HgCd3STe3 (P3m1) by HSE -> theoretical band gap E_g 0.64 eV
L12 Pd3Ti, +3% axial strain in the [111] direction by GGA-PBEsol -> atomic volume 14.7 Å^3/atom [experiment: unstrained Pd3Ti (Pm-3m): volume = 13.94 Å³/atom (diffraction)]
C2SbTeZr4 (P-6m2) by PET-OMat-S (machine-learned potential) -> atomic volume 18.2 Å^3/atom
S2Sb2Te (R-3m) by rev-vdW-DF2 -> VRH shear modulus G 22.30 GPa, Hill-averaged Young's modulus 55.42 GPa, elastic constant C11 82.75 GPa, elastic constant C12 29.30 GPa, elastic constant C13 21.56 GPa
Cu2SrTe2 (I4/mmm) by r²SCAN -> hole effective mass m_h* harmonically averaged over directions 0.505 m_e
Mo4Nb2PtRu (Pmmm) by PET-OMat-S (machine-learned potential) (remark: without LO-TO splitting) -> highest-frequency Γ mode without LO–TO splitting 327 cm-1
Rh2Ta (Cmmm), +1.6% biaxial strain in (001), no Poisson relaxation by rVV10 -> density of states within about 0.2 eV of the Fermi energy 0.495 states/eV per atom
AuBrRb2 (R3m) by HSE -> ρ 4.242 g/cm³, nearest-neighbor distance averaged over all atoms 3.518 Å, lattice parameter a 4.855 Å, c 25.76 Å, mean distance d_avg of the 6 nearest atoms from the Br site 3.511 Å